Computed values

Task: estimate the PBE result for trigonal ordered Sn₀.₅Si₀.₅C (space group P3m1, trigonal).
Answer: volume 13.4 Å³ per atom

Task: estimate the PET-MAD-S 1.6 (machine-learned potential) result for tetragonal niobium phosphide (NbP) (space group I4₁md, tetragonal) ((100) biaxial strain, ε = -0.75%).
Answer: volume 15.8 Å³ per atom

Task: estimate the rev-vdW-DF2 result for tetragonal ordered Ti₀.₅Zr₀.₅C (space group P4/mmm, tetragonal).
Answer: volume 11.7 Å³ per atom

Task: estimate the r2SCAN result for alpha-C2S (space group P3̄m1, trigonal).
Answer: volume 13.0 Å³ per atom
Experiment gives Ca2SiO4 (P21/c) a volume of 12.38 Å³/atom (diffraction).

Q: What does PET-MAD-S 1.6 (machine-learned potential) give for trigonal W₄MoCAs₄ (space group P3m1, trigonal) ((112̄0) biaxial strain, ε = -2.25%)?
A: The volume is 14.5 Å³ per atom.

Q: What does PBE give for trigonal tellurium ((0001) biaxial strain, ε = +1%)?
A: The volume is 35.5 Å³ per atom.
In experiments on unstrained Te (P3121), the volume is 34.00 Å³/atom (diffraction).

Task: estimate the LDA result for monoclinic B₂PAs (space group Pm, monoclinic).
Answer: volume 12.4 Å³ per atom

Task: estimate the PBEsol result for orthorhombic ordered CdS₀.₈Se₀.₂ (space group Imm2, orthorhombic) (uniaxially strained by -1.2% along [001]).
Answer: volume 25.4 Å³ per atom

Q: What does PET-MAD-S 1.6 (machine-learned potential) give for rhombohedral NaLiNb₂Se₆ (space group R32, rhombohedral)?
A: The volume is 23.4 Å³ per atom.

Task: estimate the PET-OMAD-S (machine-learned potential) result for Al3Ta3N8 (space group R-3m).
Answer: volume 10.8 Å³ per atom

Q: What does PBEsol give for orthorhombic SnGeSeTe (space group Amm2, orthorhombic)?
A: The volume is 26.2 Å³ per atom.

Q: What does PBE give for tetragonal Pt₂Cu (space group I4/mmm, tetragonal)?
A: The volume is 14.4 Å³ per atom.

Task: estimate the PBE result for cubic CuPdNiGa (space group F4̄3m, cubic).
Answer: volume 13.1 Å³ per atom

Task: estimate the r2SCAN+rVV10 result for tetragonal Sn₄ZnS₅ (space group I4/mmm, tetragonal) (at 4.5 GPa).
Answer: volume 21.8 Å³ per atom

Q: What does PBEsol give for monoclinic iron sulfarsenide (FeAsS) (space group P2₁/c, monoclinic) ((001) biaxial strain, ε = -2.25%)?
A: The volume is 13.4 Å³ per atom.
As measured, unstrained FeAsS (P21/c) has a volume of 14.62 Å³/atom (diffraction).

Task: estimate the rigid-ion Morse (force field) result for beta-quartz germanium oxide.
Answer: volume 17.1 Å³ per atom
Experimentally, GeO2 (P42/mnm) has a volume of 9.26 Å³/atom (diffraction).